## Be1 Pd1 (Pm-3m, no. 221), cell parameters taken from BeNi
DFT (PBE) results
density of states within about 0.2 eV of the Fermi level: 0.293 states/eV per atom
mean Fermi velocity: 6.782 10⁵ m/s

## Ga (Cmce), +0.5% uniaxial strain along [100]
DFT (PBE) results
density of states within about 0.2 eV of the Fermi level: 0.221 states/eV per atom
mean Fermi velocity: 7.890 10⁵ m/s
energy relative to the unstrained cell: 0.104 meV/atom
uniaxial stress, positive in tension: 0.350 GPa

## Cs1 K2 P1 (Fm-3m, no. 225)
PET-MAD-S 1.6+D3(BJ) (machine-learned potential) results
bulk modulus: 20 GPa

## half-Heusler ScNiSb, uniaxial strain ∥ [001]: +2.4%
DFT (PBEsol) results
volume: 18.6 Å³ per atom

## rock-salt caesium fluoride, at 4 GPa
DFT (r2SCAN) results
hole mass (harmonic mean over directions): 1.585 m_e

## rhombohedral tetraaluminium tricarbide
PET-OMat-S (machine-learned potential) results
volume: 11.7 Å³ per atom
lab value: volume 11.42 Å³/atom (diffraction)

## CrB-type niobium monoboride
DFT (r2SCAN) results
volume: 11.4 Å³ per atom
lab value: volume 11.39 Å³/atom (diffraction)

## L1₁-ordered PtCu
DFT (PBEsol) results
volume: 13.4 Å³ per atom

## hcp titanium, (0001) biaxial strain, ε = +0.8%
DFT (r2SCAN) results
volume: 17.5 Å³ per atom
lab value: unstrained Ti (P63/mmc): volume 17.66 Å³/atom (diffraction)

## MgCd3O4 (Pm-3m)
PET-OMAD-S (machine-learned potential) results
remark: doubtful: the cell and its end members may not have kept one structure
energy of mixing from CdO and MgO in the Fm-3m structure: 82.89 meV/atom

## caesium auride (Pm-3m, no. 221), uniaxial strain ∥ [001]: -3.6%
PBE+D3(BJ) results
hole mass (harmonic mean over directions): 0.161 m_e
energy relative to the unstrained cell: 2.437 meV/atom
uniaxial stress, positive in tension: -0.547 GPa

## ordered Cs0.75Na0.25F (Pm-3m, no. 221)
DFT (PBEsol) results
shear modulus (Hill average): 12.14 GPa
Young's modulus (Hill average): 31.78 GPa
highest zone-centre vibration of the computed cell: 181.0 cm⁻¹
Poisson's ratio (Hill average): 0.308
longitudinal speed of sound in a polycrystal: 3.210 km/s
transverse speed of sound in a polycrystal: 1.690 km/s